DFT results

DFT-PBE run on AuCuSn2 (space group P-3m1) finished: average volume per atom = 21.4 Å³ per atom
DFT-r2SCAN run on SrTl (space group Pm-3m) finished: average volume per atom = 33.6 Å³ per atom; vs measured: volume = 32.58 Å³/atom (diffraction)
DFT-PBEsol run on Li₂PdO₂ (space group Immm) finished: ΔEf = -1.39 eV/atom
SevenNet-l3i5 (machine-learned potential) run on Sc₆GaN₇ (space group Immm), under biaxial strain of -1% in the (001) plane finished: average volume per atom = 11.2 Å³ per atom
r2SCAN+D3(BJ) run on ordered Mg₀.₂₅Cd₀.₅Zn₀.₂₅O (space group P3m1) finished: computed band-gap energy = 0.48 eV
DFT-PBE run on InAl₂Sb₃ (space group Imm2) finished: density = 4.611 g/cm3, average distance from each atom to its closest neighbor = 2.718 Å, lattice constant a = 4.495 Å, b-axis lattice constant = 13.47 Å, lattice parameter c = 6.354 Å, Sb-site bond length averaged over the 4 nearest neighbours = 2.753 Å
DFT-PBE run on CaCo₂Si₃ (space group P6/mmm) finished: highest spin moment of any atom = 0.000 Bohr magnetons
r2SCAN+rVV10 run on Zn₂SbBr (space group P3m1) finished: DOS within ~0.2 eV of EF = 0.135 states/eV per atom
revPBE run on LaCuHf₂O₆ (space group P4/mmm) finished: electron effective mass = 0.44 m_0
DFT-r2SCAN run on ordered In₀.₅Ga₀.₅As₀.₅Sb₀.₅ (space group Pmm2) (remark: doubtful: it includes the strain energy of another functional's geometry) finished: ΔEf = -0.28 eV/atom
BLYP run on RhCu₃ (space group Cmme), pressurized to 2 GPa finished: DOS within ~0.2 eV of EF = 0.755 states/eV per atom
DFT-r2SCAN run on Ruddlesden-Popper Sr2SnO4 (space group I4/mmm), +2% biaxial strain in the (001) plane, other dimensions held finished: average distance from each atom to its closest neighbor = 2.169 Å, minimum distance from O to its nearest neighbors = 2.061 Å, distance from O to its farthest first-shell neighbor = 2.072 Å
PBE+D3(BJ) run on ordered HfBr₁.₅Cl₁.₅ (space group Cm), under biaxial strain of +1% in the (001) plane finished: DOS within ~0.2 eV of EF = 0.686 states/eV per atom, energy difference ΔE with respect to the unstrained lattice = 1.183 meV per atom, mean in-plane stress (negative in compression) = 0.778 GPa
DFT-PBE run on ordered Hf₀.₂₅Zr₀.₇₅Se₂ (space group Pmm2) finished: average volume per atom = 24.2 Å³ per atom
DFT-PBEsol run on Ti4W3IrSi8 (space group Pm), +2% uniaxial strain along [010] finished: computed band-gap energy = 0.00 eV
DFT-PBEsol run on Ga₃ScO₆ (space group R-3) finished: electron effective mass = 0.32 m_0